compound, symmetry, method, volume [A^3/atom], experiment
PdPt3Au2Zn2, I4mm, PET-OMat-S (machine-learned potential), 15.6, -
Hf2TaTiV4Ge4, Amm2, MACE-MPA-0 (machine-learned potential), 16.0, -
YLi, No. 65, PET-OMat-S (machine-learned potential), 25.8, -
Bi3In3Se3S5, No. 1, DFT-PBEsol, 27.7, -
Au2SrGe2, No. 69, DFT-PBEsol, 21.1, Au2SrGe2 (I4/mmm): volume 21.05 Å³/atom (diffraction)
CuCd2GaS4, Cm, DFT (r2SCAN), 21.9, -
Al4CdSbAs3Se, No. 6, PET-OMAD-S (machine-learned potential), 25.0, -
In2AgSc3, No. 123, r2SCAN+SOC, 21.6, -
ordered ZrZnGa0.5Al0.5, No. 187, DFT-PBEsol, 16.8, -
PdRbCsSe2, No. 12, DFT (r2SCAN), 31.3, -
NaLiBeGeSe4, I-4, vdW-DF3-opt2, 22.8, -
NiScMg, No. 189, DFT-PBEsol, 17.1, -